Computed values

With r²SCAN, we obtain for Hg2 Pd1 (space group C2/m, #12) an average Hg-site bond length (12 nearest neighbors) of 3.111 angstrom.

With PET-OMat-S (machine-learned potential), we obtain for Bi1 Ti1 Zr2 (space group Cmcm, #63) (-2.25% [001] uniaxial strain, lateral dimensions fixed) (remark: doubtful: it relaxed to a cell whose proportions differ from the given one's by over 8%) a strain energy per atom of 3.284 meV per atom and a tension-positive uniaxial stress of -2.080 GPa.

Calculations on Mo2 Se3 Te1 (space group P$\bar{1}$, #2) (P$\bar{1}$ ordering, 41% unlike pairs) with HSE06+D3(BJ) (remark: doubtful: it includes the strain energy of another functional's geometry) yield an E$_f$ of -0.53 eV per atom.

With OFR2, we obtain for Ge1 H4 I3 N1 (space group R3, #146) a CBM effective mass of 0.61 m_e.

Calculations on Ge1 Nb1 Si1 Zr1 (space group Pmmm, #47) ((100)-plane biaxial strain: -0.5%) with r²SCAN yield an average DOS within approximately ±0.2 eV of the Fermi level of 0.543 states/eV per atom, a ⟨v$_F$⟩ of 5.568 10⁵ m/s, a strain energy per atom of 0.670 meV per atom and an average in-plane stress (tensile positive) of -1.008 GPa.

Calculations on Ba3 Nb4 O15 Pb2 (space group P3m1, #156) with LDA (remark: doubtful: it includes the strain energy of another functional's geometry) yield an E$_f$ of -2.94 eV per atom.

Calculations on Al2 Co1 Fe5 (space group Pbam, #55) (keeping the Fe$_5$CoGa$_2$ lattice) with LAK yield an average DOS within approximately ±0.4 eV of the Fermi level of 0.438 states/eV per atom, a spin polarization P close to the Fermi level of -28.75 % and a highest spin moment of any atom of 2.810 μ_B.

Calculations on P4S9 (space group P21/c) (+2% uniaxial strain along [100]) with HSE06+D3(BJ) yield a theoretical lowest direct bandgap of 3.542 eV.

Calculations on Al1 B6 P7 (space group R3, #146) with HSE06 yield a theoretical lowest direct bandgap of 3.063 eV.

With r²SCAN, we obtain for Ni1 Pd2 Ru1 Si4 (space group Pm, #6) ([010] axis strained uniaxially by -1%) a unit cell dimension a of 5.585 angstrom, a length of lattice vector b of 3.117 angstrom, a c of 6.268 angstrom, a calculated density of 7.380 g/cm3, an avg. NN distance r$_{NN}$ of 2.379 angstrom and a shortest Ru–X distance (X in the first shell) of 2.421 angstrom.

With r²SCAN, we obtain for SnSeO (space group P31) (+1% biaxial strain in the (0001) plane) a directionally averaged hole effective mass (harmonic mean) of 1.387 m_e, a strain energy per atom of 0.369 meV per atom and an average in-plane stress (tensile positive) of 0.341 GPa.

Calculations on Mg1 S3 Sr2 (space group P$\bar{3}$m1, #164) with PBEsol yield a K$_0$ of 60 GPa.

With PBEsol, we obtain for Ba2 Mn1 Nb1 O6 (space group Fm$\bar{3}$m, #225) (remark: not the ground state) a calculated density of 6.648 g/cm3, an avg. NN distance r$_{NN}$ of 2.166 angstrom, a unit cell dimension a of 8.031 angstrom and an average Mn-site bond length (6 nearest neighbors) of 2.022 angstrom.

With r²SCAN, we obtain for L21 MnCo$_2$Al ((110)-plane biaxial strain: -1.6%) a theoretical E$_{gap}$ of 0.00 eV.

With PBEsol, we obtain for Al2 N2 Ta1 Ti3 (space group P$\bar{3}$m1, #164) (P$\bar{3}$m1 ordering, 17% unlike pairs) an average DOS within approximately ±0.4 eV of the Fermi level of 0.419 states/eV per atom and a ΔE relative to the P3m1 configuration of 0.055 meV per atom.

Calculations on Ag1 Cu2 Sn4 (space group C2/m, #12) with HSE06 yield an average DOS within approximately ±0.2 eV of the Fermi level of 0.326 states/eV per atom.

With PBEsol, we obtain for K2TaNbO6 (space group Fm-3m) a wavenumber of the lowest-lying optical phonon at the Brillouin zone centre (negative if imaginary) of -116.3 cm⁻¹, a one-third of the trace of the high-frequency dielectric tensor of 5.929, a mean long-wavelength refractive index of 2.435 and a double refraction (n$_e$ − n$_o$) of 0.000. As measured, KTa0.5Nb0.5O3 (alloy) has a refractive index of 2.275 (film, at 488 nm).

Calculations on O8 Ta2 Ti1 Y1 (space group P2, #3) with r²SCAN+rVV10 (remark: doubtful: it includes the strain energy of another functional's geometry) yield an E$_f$ of -3.40 eV per atom.

Calculations on Mn4Fe4Ni (space group I4/mmm) with MACE-MPA-0 (machine-learned potential) (remark: without LO-TO splitting) yield a highest Γ-point phonon frequency of 235 cm⁻¹.

With rev-vdW-DF2, we obtain for TaWMo2S8 (space group Cm) a cell volume per atom of 18.2 Å3/atom.

With MS-B86bl, we obtain for NpFe2 (space group Fd-3m) (remark: doubtful) a cell volume per atom of 13.9 Å3/atom. Experiment gives it a volume of 15.19 Å³/atom (diffraction).

Calculations on Sb8O8Te3S (space group P4/mmm) with HSE06 (remark: doubtful: it includes the strain energy of another functional's geometry) yield an E$_f$ of -0.72 eV per atom.

With r²SCAN, we obtain for Y6In2CN (space group P4/mmm) a theoretical E$_{gap}$ of 0.00 eV.

With PBEsol, we obtain for a 2D sheet of Hf1 S2 Te2 Zr1 (+0.5% in-plane uniaxial strain perpendicular to the shortest lattice vector) a strain energy per atom of 0.155 meV per atom and a σ$_{2D}$ (uniaxial, tensile positive) of 0.316 N/m.

With HSE06, we obtain for Ge1 I2 (space group P6$_3$mc, #186) (keeping the GeAt$_2$ lattice) a theoretical E$_{gap}$ of 2.63 eV. In the lab, unstrained Ge1 I2 (P-3m1) shows a band gap of 2.59 eV (optical measurement).

Calculations on Ag1 Nb6 Pd3 (space group Amm2, #38) with r²SCAN yield a calculated density of 9.619 g/cm3, an avg. NN distance r$_{NN}$ of 2.769 angstrom, a unit cell dimension a of 4.683 angstrom, a length of lattice vector b of 4.686 angstrom, a c of 15.49 angstrom and an average Pd-site bond length (14 nearest neighbors) of 2.983 angstrom.

Calculations on Y2Pd3ZnSi4 (space group P-4m2) with HISS yield an average DOS within approximately ±0.2 eV of the Fermi level of 0.230 states/eV per atom.

With HISS, we obtain for Cs2 F4 Mn1 (space group I4/mmm, #139) (remark: not the ground state) a directionally averaged hole effective mass (harmonic mean) of 1.134 m_e, a Hill shear modulus of 15.70 GPa, an aggregate Young's modulus Y (VRH) of 40.98 GPa, a C11 of 66.11 GPa, a C12 of 25.31 GPa and a C13 of 21.02 GPa.

With HSE06, we obtain for Bi1 Na1 Rb2 (space group P6$_3$/mmc, #194) a theoretical lowest direct bandgap of 0.316 eV, a Hill shear modulus of 7.63 GPa, an aggregate Young's modulus Y (VRH) of 18.86 GPa, a C11 of 24.88 GPa, a C12 of 8.06 GPa and a C13 of 5.99 GPa.

With LDA, we obtain for Ag1 Cr1 F2 Te1 (space group P4/mmm, #123) (two-up, one-down spin sequence) an average DOS within approximately ±0.4 eV of the Fermi level of 0.389 states/eV per atom, a spin polarization P close to the Fermi level of 17.52 % and a highest spin moment of any atom of 2.658 μ_B.

With r²SCAN, we obtain for Hf1 O4 Si1 (space group I4$_1$/amd, #141) (+1.5% [110] uniaxial strain, lateral dimensions fixed) an avg. NN distance r$_{NN}$ of 1.711 angstrom, a shortest Hf–X distance (X in the first shell) of 2.124 angstrom and a longest Hf–X distance (X = first-shell neighbor) of 2.259 angstrom.

With r²SCAN+D3(BJ)-ATM, we obtain for Ir1 Ti3 (space group P4/mmm, #123) an E$_f$ of -0.56 eV per atom.